Computed values

1. monoclinic Pd2SeS3 (P21), (100) surface plane, 17.3 Å film: MS-PBEl (remark: doubtful: it includes the strain energy of another functional's geometry) surface energy 0.5 J/m2
2. RhPtNi2 (P4mm), (110) surface, 5.7 Å film: PET-OMat-S (machine-learned potential) surface energy 2.2 J/m2
3. tetragonal Mg6GaAl (P4/mmm): BEEF-vdW (remark: doubtful) density of states within about 0.4 eV of the Fermi energy 0.377 states/eV per atom
4. TiMo2VS8 (P3m1), P substituting for S (site 2 of 8), 1 in 24: HSE06+D3(BJ) ΔE_sub 2.6 eV
5. Ba9Ga4 (I4/m), (001) surface, 8.4 Å film: PBEsol density of states within about 0.2 eV of the Fermi energy 0.979 states/eV per atom
6. tetragonal InAlPAs (P-4m2), Cd incorporated on the Al sublattice, 12.5% Cd: HSE06 (remark: doubtful: the k-mesh, or the interpolation on it, may be too coarse) calculated widest band gap in the vicinity of the Fermi level 1.529 eV
7. tetragonal Ga4As3Sb (I-42m), neutral Sb monovacancy, 40-atom cell: r2SCAN+D4 net μ_spin per cell 1 Bohr magnetons, maximum atom-resolved spin moment 0.069 Bohr magnetons
8. tetragonal LiCu2TaS4 (P-42m): evGW@r2SCAN calculated band gap Eg 3.5 eV
9. triclinic CuNbO3 (P-1), (010) surface plane, 4.5 Å film: PBEsol calculated lowest direct band-gap energy E_dir 1.094 eV; vs expt.: bulk CuNbO3 (C2/m): smallest direct gap = 2.09 eV (powder, diffuse reflectance)
10. La6SbBi5 (C2/m), (010) surface, 6.9 Å film: r2SCAN work function 3.5 eV
11. hexagonal In2AlN3 (P63mc), Ge incorporated on the Al sublattice, 1 in 8: vdW-DF2 (remark: doubtful) ΔE_sub 3.3 eV
12. cubic Nb3Ir (Pm-3n), As incorporated on the Ir sublattice, 1 in 8: r2SCAN-L (remark: doubtful: it includes the strain energy of another functional's geometry) ΔE_sub 0.7 eV
13. tetragonal VRu2Si (P4/mmm), Cr incorporated on the vanadium sublattice, 1 in 8: HISS (remark: doubtful) density of states within about 0.4 eV of the Fermi energy 0.156 states/eV per atom, net μ_spin per cell 9.019 Bohr magnetons
14. cubic silver tetracyanoborate (AgBC4N4) (P-43m), Cr incorporated on the B sublattice, 1 in 4: r2SCAN+rVV10 ΔE_sub 3.4 eV
15. hexagonal Ca3N (P63/mcm), C incorporated on the N sublattice, 1 in 6: HISS density of states within about 0.4 eV of the Fermi energy 0.373 states/eV per atom
16. HfPd3Ga2 (P-3m1), Li substituting for Pd (next to 7 Ga, 1 Hf and 6 Pd), 1 in 18: r2SCAN+SOC density of states within about 0.4 eV of the Fermi energy 0.415 states/eV per atom
17. tetragonal RbNbAsO5Cl (P4/nmm), (100) surface plane, 6.7 Å film: HSE06 average nearest-neighbour interatomic distance 1.881 Å, film thickness measured between the outermost atomic centers 7.325 Å, minimum distance between any two atoms 1.620 Å
18. CuAu-I-type PtMn, W incorporated on the Mn sublattice, 1 in 16: PBEsol (remark: not the ground state) a 2.807 Å, unit-cell edge length c 3.625 Å, average distance from the dopant site to its 12 nearest neighbors 2.712 Å, relative variation of the volume per atom -0.882 %
19. rhombohedral In3Se2S2 (R3m), N incorporated on the S sublattice (site 1 of 2), 1 in 8: PBEsol density of states within about 0.4 eV of the Fermi energy 0.253 states/eV per atom
20. orthorhombic Sr2HgP2 (Cmc21): rev-vdW-DF2 calculated widest band gap in the vicinity of the Fermi level 0.374 eV, calculated highest occupied to lowest unoccupied eigenvalue gap 0.374 eV
21. MgLaCuAsP (Cm): PBEsol formation energy per atom -0.9 eV/atom
22. orthorhombic Hf3Pt2PdZnIn2 (Amm2), (010) surface plane, 19.3 Å film: OFR2 density of states within about 0.2 eV of the Fermi energy 0.543 states/eV per atom
23. Nb2Mo2CN3 (P2/m), (110) surface, 10.2 Å film: PBEsol surface energy 2.6 J/m2
24. monoclinic CoRhTe2Br2 (Pm): LDA+U energy of mixing ΔE_mix (reference states: CoTeBr and RhTeBr, both in space group R3m) 8.280 meV per atom
25. rhombohedral Ti3AgS6 (R-3): r2SCAN+D3(BJ)-ATM formation energy per atom -1.4 eV/atom
26. BeGaAlSe4 (I-4), In substituting for Al, 1 in 8: vdW-DF-cx (remark: doubtful: it includes the strain energy of another functional's geometry) ΔE_sub 1.0 eV
27. tetragonal RbScF2Cl2 (P4/mmm), neutral Cl monovacancy, 24-atom cell: PBEsol net μ_spin per cell 1 Bohr magnetons, maximum atom-resolved spin moment 0.198 Bohr magnetons
28. trigonal Sc2Se (P-3m1), P incorporated on the Se sublattice, 1 in 9: HSE06 density of states within about 0.4 eV of the Fermi energy 0.842 states/eV per atom
29. tetragonal PdNi5Se8 (I-4m2), neutral Ni monovacancy (6-fold site), 28-atom cell, from the pure elements: rVV10 (remark: doubtful: it includes the strain energy of another functional's geometry) defect formation energy 1.3 eV
30. monoclinic HfTaTi2Se8 (Cm): HSE06+D3(BJ) density of states within about 0.4 eV of the Fermi energy 0.283 states/eV per atom
31. monoclinic TaNbN (P21/m), (010) surface plane, 9.3 Å film: optB88-vdW density of states within about 0.2 eV of the Fermi energy 0.593 states/eV per atom
32. hexagonal Ti3AuN2 (P63/mmc), neutral Ti antisite on the Au site, 48-atom cell: HSE06 density of states within about 0.4 eV of the Fermi energy 0.409 states/eV per atom